Calculated properties

Na<sub>2</sub>BaBe<sub>2</sub>F<sub>8</sub> (space group R-3m) | PET-MAD-S 1.6 (machine-learned potential) | atomic volume: 12.2 Å^3/atom
Cd<sub>2</sub>GeSe<sub>4</sub> (space group Fmm2) | r2SCAN | atomic volume: 28.8 Å^3/atom
CdZn<sub>4</sub>SeTe<sub>4</sub> (space group Cm) | PBEsol (remark: doubtful: it relaxed to a cell whose proportions differ from the given one's by over 8%) | atomic volume: 28.0 Å^3/atom
NbAu<sub>4</sub> (space group I4/mmm) | AM05 | atomic volume: 16.9 Å^3/atom
Ge4STe3 (space group R3m) | OFR2 | atomic volume: 25.5 Å^3/atom
Fe<sub>6</sub>GaTl (space group P4/mmm), -1.5% biaxial strain in the (001) plane | LDA | atomic volume: 12.1 Å^3/atom
Ca<sub>4</sub>MgIn<sub>3</sub> (space group R-3m) | PBEsol | atomic volume: 27.7 Å^3/atom
β-MoGe<sub>2</sub>, +0.8% uniaxial strain along [110] | r2SCAN | atomic volume: 15.1 Å^3/atom; vs observed: unstrained MoGe2 (Pnma): volume = 15.65 Å³/atom (diffraction)
SnCl<sub>2</sub>F (space group I4/mmm), at 2 GPa | PBEsol | atomic volume: 27.7 Å^3/atom
ordered Mg<sub>0.5</sub>Zn<sub>0.5</sub>S (space group P1), P1 order | PET-OMAD-S (machine-learned potential) | atomic volume: 20.8 Å^3/atom
NbW<sub>5</sub> (space group C2/m) | PET-OMAD-S (machine-learned potential) | atomic volume: 16.0 Å^3/atom
Li4SiGeS6 (space group Cm), +1.5% biaxial strain in the (001) plane | PET-MAD-S 1.6 (machine-learned potential) | atomic volume: 20.2 Å^3/atom
Rb<sub>2</sub>PdH<sub>6</sub> (space group Fm-3m), +1% biaxial strain in the (001) plane | PBEsol0 | atomic volume: 16.9 Å^3/atom
Ag<sub>2</sub>In<sub>2</sub>GaSn<sub>3</sub> (space group C222) | HSEsol (remark: doubtful: it relaxed to a cell whose proportions differ from the given one's by over 8%) | atomic volume: 22.6 Å^3/atom
Sr<sub>2</sub>LiAuIn<sub>4</sub> (space group Amm2) | HSE06 | atomic volume: 26.2 Å^3/atom
MnCuNi<sub>2</sub>Al<sub>4</sub> (space group P4/mmm) | PBEsol | atomic volume: 12.3 Å^3/atom
CuPdAu7 (space group P312) | r2SCAN | atomic volume: 16.7 Å^3/atom
La<sub>2</sub>Ir<sub>4</sub>GeSi<sub>3</sub> (space group P-4m2), -3.6% biaxial strain in the (001) plane | N12 | atomic volume: 16.7 Å^3/atom
PdCuAsSeS (space group Cmc21) | SevenNet-0 (machine-learned potential) | atomic volume: 19.2 Å^3/atom
double perovskite LiLa<sub>2</sub>RuO<sub>6</sub> | PBEsol | atomic volume: 12.0 Å^3/atom; vs observed: volume = 12.20 Å³/atom (diffraction)
Y<sub>2</sub>S<sub>2</sub>Se (space group Imm2) | HSE06 | atomic volume: 27.0 Å^3/atom
NbV2Ge2Si4 (space group Fmm2) | HSE06 | atomic volume: 13.8 Å^3/atom
bcc Ar (space group Im-3m) | rVV10 | atomic volume: 34.9 Å^3/atom
P (space group R-3m), at 6 GPa | MACE-MPA-0+D3(BJ) (machine-learned potential) | atomic volume: 18.4 Å^3/atom; vs observed: P (Cmce) at ambient pressure: volume = 19.03 Å³/atom (293 K, diffraction)
MgCdZnSe<sub>3</sub> (space group P6<sub>3</sub>mc) | HSE06 | atomic volume: 26.1 Å^3/atom
LuVPO (space group Pmma), +2% biaxial strain in the (100) plane | PBEsol | atomic volume: 16.6 Å^3/atom
Cu<sub>2</sub>CrSnSe<sub>4</sub> (space group I-42m) | PET-OMat-S (machine-learned potential) | atomic volume: 24.0 Å^3/atom
InB<sub>6</sub>N<sub>4</sub>As<sub>3</sub> (space group Imm2), -2.4% biaxial strain in the (010) plane | PET-OMAD-S (machine-learned potential) | atomic volume: 9.8 Å^3/atom
UCd<sub>2</sub>O<sub>5</sub> (space group C2/c), +1% biaxial strain in the (001) plane | r2SCAN | atomic volume: 14.7 Å^3/atom
GaPbBi<sub>2</sub> (space group Fm-3m) | HSE06 | atomic volume: 28.7 Å^3/atom
LaOs4As12 (space group Im-3), at 3 GPa | r2SCAN | atomic volume: 18.2 Å^3/atom
MnFe<sub>8</sub>Pd<sub>2</sub>Ni (space group Pmm2) | HSE06 (remark: doubtful: the cell isn't fully relaxed) | atomic volume: 13.4 Å^3/atom